Calculated properties

[MACE-MPA-0 (machine-learned potential)] CoNi4Pt (space group C2/m): mean atomic volume = 11.8 Å³/atom
[WC] Ti2C (space group P-3m1): density of states N(E) averaged over approximately EF ± 0.2 eV = 0.800 states/eV per atom, mean Fermi velocity ⟨vF⟩ = 2.399 10⁵ m/s
[DFT-HSE06] Ge4Hf2Ni4Ti (space group Immm), under uniaxial strain of +0.8% in the [010] direction: mean atomic volume = 14.4 Å³/atom
[DFT-r2SCAN] Hf2N3Zr2 (space group R3m), under uniaxial strain of -0.8% in the [0001] direction: mean atomic volume = 13.4 Å³/atom
[DFT-HSE06] Ba2Cu2La2S3Se3 (space group Pm), (001)-plane biaxial strain: +1.5%: a-axis lattice constant = 9.108 angstrom, lattice parameter b = 4.266 angstrom, unit cell dimension c = 9.012 angstrom, density = 4.924 g/cm3, average nearest-neighbour interatomic distance = 2.726 angstrom, shortest Cu nearest-neighbour distance = 2.332 angstrom
[DFT-r2SCAN] Hf6CoSe2 (space group P-62m): ΔEf = -0.64 eV atom⁻¹
[PBEsol+D3] C3BrN (space group P21/m), at 4 GPa: calculated VBM–CBM gap = 2.20 eV
[MS0] TiMnTe4 (space group C2/m) (remark: doubtful: it includes the strain energy of another functional's geometry): ΔEf = -0.52 eV atom⁻¹
[OFR2] Mg3YTe4 (space group Cmmm): density of states N(E) averaged over approximately EF ± 0.2 eV = 0.372 states/eV per atom
[DFT-PBEsol] Co2FeB2 (space group P4/mbm): net magnetic moment μ = 0.44 μB per atom
[DFT-HSE06] rhombohedral zinc germanate, under uniaxial strain of -2% in the [0001] direction (remark: without LO-TO splitting): maximum zone-center phonon frequency (no LO-TO splitting) = 816 cm-1 [observed: unstrained Zn2GeO4 (R-3): highest zone-centre phonon 802 cm⁻¹ (micro-Raman)]
[r2SCAN+D3(BJ)] C6H8O4 (space group P1), at 4 GPa (remark: doubtful): harmonic mean of the directional hole effective masses = 4.328 m₀